| crystal | space group | case | functional | mean atomic volume [Å³ per atom] | measured |
|---|---|---|---|---|---|
| trigonal C1 V2 | P-3m1 | - | DFT-HSE06 | 10.5 | C1 V2 (Pbcn): volume 10.99 Å³/atom (diffraction) |
| monoclinic Cu21 Ir2 Ni1 | P2/m | - | HSE12 | 12.1 | - |
| orthorhombic Ag3 Cu1 Li1 Zn4 | Imm2 | - | DFT-HSE06 | 15.2 | - |
| tialite (Al2TiO5) | - | - | DFT-PBEsol | 10.2 | - |
| tetragonal Cu1 P4 Pd3 Sr2 | P-4m2 | - | PET-OMat-S (machine-learned potential) | 18.2 | - |
| monoclinic Hf1 Se2 Te2 Zr1 | P2/m | +3% strain applied along the [100] axis | r2SCAN+rVV10 | 29.1 | - |
| orthorhombic Hf3 O8 Ti1 | Pmmm | - | PET-OMAD-S (machine-learned potential) | 10.2 | - |
| rhombohedral Al1 Ga4 N1 P4 | R3m | (0001) in-plane biaxial strain of -1.5% | DFT (LDA) | 17.5 | - |